DFT results

1. Pt2Se3S, two-dimensional (2D) nanosheet: HSE06@PBE computed E_gap 2.02 eV
2. CaGe (Cmcm, no. 63): DFT (PBE) volume per atom 25.1 Å3/atom
3. AgLi (P4/mmm, no. 123): DFT-LDA volume per atom 14.2 Å3/atom; vs measured: AgLi (Pm-3m): volume 15.90 Å³/atom (diffraction)
4. Cd3Zn3STe5 (P3m1, no. 156): PBEsol+D3(BJ) hole conductivity effective mass (directional harmonic mean) 0.232 m₀
5. CuO (P63mc, no. 186): SevenNet-l3i5 (machine-learned potential) (remark: doubtful: it relaxed to a cell whose proportions differ from the given one's by over 8%) frequency of the lowest Γ-point optical mode (negative values denote imaginary frequencies) 50.05 1/cm
6. PdNiSi2 (P21/m, no. 11): DFT (PBE) ΔH_f -0.50 eV per atom
7. FeB-type TiSi (Pnma, no. 62), +1% [010] uniaxial strain, lateral dimensions fixed: r2SCAN meta-GGA density of states within about 0.2 eV of the Fermi energy 0.275 states/eV per atom, E_strain 1.257 meV atom⁻¹, uniaxial stress σ (positive in tension) 2.820 GPa
8. In8P6AsSb (Cm), +3.38% shear strain between [001] and [010]: PET-MAD-S 1.6 (machine-learned potential) E_strain 3.132 meV atom⁻¹, shearing stress 1.072 GPa
9. CaCu5-type SrCu5: PET-OMAD-S (machine-learned potential) ΔH_f -0.04 eV per atom
10. cubic SrTiO3: DFT (PBE) density 5.007 g/cm3, average nearest-neighbor distance 2.130 angstrom, unit cell dimension a 3.933 angstrom, ⟨d_NN⟩ (Ti site, 6-fold coordination) 1.967 angstrom; vs measured: density 5.12 g/cm³ (perovskite, from unit-cell volume), a = 3.92 Å (single crystal)
11. WS2, two-dimensional (2D) nanosheet: HSE06@PBE conduction band minimum below the vacuum level 3.59 eV
12. In2CS (R3m, no. 160): DFT-LDA ΔH_f 0.23 eV per atom
13. In6GaAlN8 (P3m1, no. 156): MACE-MPA-0 (machine-learned potential) (remark: without LO-TO splitting) highest-frequency Γ mode without LO–TO splitting 632 1/cm
14. InBNSb (R3m, no. 160): SCAN ΔH_f 0.05 eV per atom
15. Hf2Rh3Zn3 (P4mm, no. 99), +0.5% biaxial strain parallel to (001): DFT (PBE) volume per atom 16.0 Å3/atom
16. CoRuCu (I4mm): DFT (PBE) ω_p ∥ c 4.259 eV, direction-averaged ρλ 6.606 10⁻¹⁶ Ω m², in-plane ρ_0 × λ (⊥ c) 5.689 10⁻¹⁶ Ω m², out-of-plane (c-axis) ρλ product 9.751 10⁻¹⁶ Ω m²